Computed values

When tetragonal potassium metaniobate is calculated with GW (G0W0 from PBE), the calculated direct band gap is 3.748 eV.
When ordered In0.5Al0.5Sb (space group Pmc21) is calculated with PET-OMAD-S+D3(BJ) (machine-learned potential), the average volume per atom is 30.6 Å³/atom.
When Ag2 Br6 Se1 (space group Fm-3m) is calculated with PBEsol, the lowest optical phonon frequency at Γ (imaginary shown as negative) is -91.12 cm^-1 and the birefringence (ne − no) is 0.000.
When Ni2CuInBi intermetallic (space group P3m1) is calculated with PBEsol, the mass per unit volume is 10.09 g/cc, the mean nearest-neighbor separation is 2.531 Å, the lattice parameter along the a axis is 4.210 Å, the unit-cell parameter c is 5.412 Å and the mean bond length between the Cu site and its 12 nearest neighbours is 2.783 Å.
When In4AlP2As3 (space group I-4m2) is calculated with PBEsol, the calculated band gap Eg is 0.37 eV.
When Ta2Nb3N5 (space group Cm) (-1% biaxial strain in the (001) plane) is calculated with PBE, the DOS within ~0.2 eV of EF is 0.077 states/eV per atom, the strain energy Es is 5.049 meV per atom and the average in-plane normal stress (+ tensile, − compressive) is -7.186 GPa.
We ran PBE on ordered Hf0.5Zr0.5 (space group Pm-3m) (remark: doubtful: it includes the strain energy of another functional's geometry) and found that its relative energy E_rel vs. the CuPt-type polymorph is 75.91 meV per atom.
We ran Tersoff (force field) on ordered Ge0.25Si0.75 (space group C2) (-4.5% (001) biaxial strain, out-of-plane dimension fixed) (remark: without LO-TO splitting) and found that its top zone-centre optical mode is 636 cm^-1. In the lab, Ge0.25Si0.75 (diamond-type random alloy, Fd-3m) shows a highest zone-centre phonon of 502 cm⁻¹ (film, 300 K, Raman scattering).
We ran MS2 on ScTaO4 (space group P21) (on the lattice of YTaO4) and found that its calculated direct band gap is 3.526 eV.
We ran r²SCAN on ordered Ca0.75Sr0.25 (space group Pm-3m) and found that its heat of formation is 0.01 eV/atom.
We ran PBE on a two-dimensional (2D) nanosheet of Br1 N1 Nb1 and found that its DOS within ~0.2 eV of EF is 1.411 states/eV per atom.
When NdCoHg4 (space group P21/m) is calculated with PBE, the average volume per atom is 22.9 Å³/atom.
When platinum is calculated with PBE, the DOS within ~0.2 eV of EF is 1.781 states/eV per atom and the mean Fermi speed is 4.335 10⁵ m/s.
When YSc2InN4 (yttrium scandium indium nitride) (space group R3m) is calculated with PET-MAD-S 1.6 (machine-learned potential), the average volume per atom is 12.4 Å³/atom.
We ran PBEsol on MnFe2Pd4Ni5 intermetallic (space group P4mm) (-3.6% (110) biaxial strain, out-of-plane dimension fixed) (remark: doubtful) and found that its strain energy Es is 53.59 meV per atom.
We ran PBEsol on LiGaVS4 (lithium gallium vanadium sulfide) (space group Imma) (+1% isotropic strain within the (100) plane) and found that its DOS within ~0.4 eV of EF is 0.453 states/eV per atom, its electron spin polarization in an energy window around EF is 64.28 %, its largest local magnetic moment (spin contribution) is 0.952 μ_B, its strain energy Es is 1.252 meV per atom and its average in-plane normal stress (+ tensile, − compressive) is 1.032 GPa.
We ran PBE on TiWCoAl5 intermetallic (space group P4/mmm) and found that its lowest optical phonon frequency at Γ (imaginary shown as negative) is 70.70 cm^-1.
We ran MACE-MPA-0 (machine-learned potential) on TiTa2 intermetallic (space group Fd-3m) and found that its lowest optical phonon frequency at Γ (imaginary shown as negative) is 40.69 cm^-1.
When chromous fluoride (space group P21/c) (+2.25% axial strain along [100] at fixed cross-section) is calculated with LAK, the net magnetic moment μ is 1.33 Bohr magnetons per atom.
We ran PBE+U on Fe3NiCr8O16 (iron nickel chromium oxide) (space group P1) and found that its net magnetic moment μ is 0.36 Bohr magnetons per atom.
We ran PBE on Ga5AlP6 (space group Cm) (remark: doubtful) and found that its me* is 0.35 m_0.
When Pb3Zr2S7 (lead zirconium sulfide) (space group I4/mmm) is calculated with PBEsol, the lattice parameter along the a axis is 4.942 Å, the unit-cell parameter c is 24.02 Å, the mass per unit volume is 5.823 g/cc and the mean nearest-neighbor separation is 2.598 Å.
We ran PBE on As1 Ge1 La1 (space group I-4m2) and found that its calculated band gap Eg is 0.00 eV.
When indium mononitride (+1.5% isotropic strain within the (10-10) plane) is calculated with GFN1-xTB (tight binding), the strain energy Es is 3.061 meV per atom and the average in-plane normal stress (+ tensile, − compressive) is 1.851 GPa.